How well do first-principles methods describe Cs2TlMoF6 (Fm-3m)?

Density: lab: 5.32 g/cm³ (elpasolite, powder) | calculated: DFT-r2SCAN 5.435 g/cm³; DFT-PBE 5.168 g/cm³; r2SCAN+U 5.4 g/cm³
Volume: lab: 20.72 Å³/atom (diffraction) | calculated: PET-OMat-S (machine-learned potential) 22.1 Å³/atom; DFT-PBE 21.85 Å³/atom; DFT-r2SCAN 20.78 Å³/atom; MACE-MPA-0 (machine-learned potential) 22.71 Å³/atom; r2SCAN+U 20.9 Å³/atom
Lattice constant a: lab: 9.39 Å (elpasolite, powder diffraction) | calculated: DFT-PBE 9.562 Å; DFT-r2SCAN 9.402 Å